With DFT-HSE06, we obtain for BiCs2SbO4 (C2) a calculated bandgap of 3.26 eV.
With DFT-r2SCAN, we obtain for GaAl5P3As3 (P3m1) (+1% biaxial strain in the (0001) plane) a calculated bandgap of 1.75 eV.
Calculations on ordered WS1.5Se0.5 (P3m1) with DFT-PBE yield a calculated bandgap of 0.81 eV.
Experimentally, CdS (P63mc) has a band gap of 2.5 eV (298 K). With GW (G₀W₀@PBE), we obtain for wurtzite CdS (P63mc) a calculated bandgap of 1.80 eV.
In experiments on unstrained InHg (R-3m), the band gap is 0 eV (a metal, no gap). With DFT-PBEsol, we obtain for InHg (R-3m) (-2.25% biaxial strain parallel to (0001)) a calculated bandgap of 0.00 eV.
Measurements on GaTe0.5Se0.5 (alloy, monoclinic, C2/m) find a band gap of 1.8 eV (nanostructure, photoluminescence). With PBEsol+D3(BJ), we obtain for ordered GaTe0.5Se0.5 (P-6m2) (+1% uniaxial deformation along [11-20]) (remark: doubtful: the gap is so narrow that the bands may be crossed or inverted) a calculated bandgap of 0.05 eV.
Calculations on TaGe (P63/mmc) (P = 4 GPa, initial structure type NiAs) with DFT (LDA) yield a calculated bandgap of 0.00 eV.
With PBE+D3(BJ), we obtain for ZnSnO2 (P4mm) a calculated bandgap of 1.46 eV.
With DFT-r2SCAN, we obtain for BaSrFeBiSe6 (F-43m) a calculated bandgap of 0.00 eV.
With GW (G₀W₀@PBE), we obtain for ordered Ge0.25Si0.75 (Imm2) (+1.5% biaxial strain parallel to (010)) a calculated bandgap of 0.79 eV.
Calculations on CTiO4 (Cmmm) with DFT-PBE yield a calculated bandgap of 0.00 eV.
Measurements on InSe (R3m) find a band gap of 1.32 eV (rhombohedral, indirect). Calculations on gamma-indium monoselenide (R3m) with DFT (LDA) yield a calculated bandgap of 0.20 eV.
When unstrained AlSb (sphalerite, F-43m) is measured, the band gap is 1.58 eV (300 K, indirect). With GLLB-SC, we obtain for wurtzite aluminum antimonide (-4.5% biaxial strain parallel to (0001)) a calculated bandgap of 1.34 eV.
With RPBE, we obtain for ZnMnS2 (Cm) a calculated bandgap of 1.38 eV.
Calculations on Ga2CoRe3V2 (R3m) with DFT-PBE yield a calculated bandgap of 0.00 eV.
With PBE0@PBE, we obtain for ordered Hf0.75Zr0.25Se2 (Pmm2) a calculated bandgap of 1.70 eV.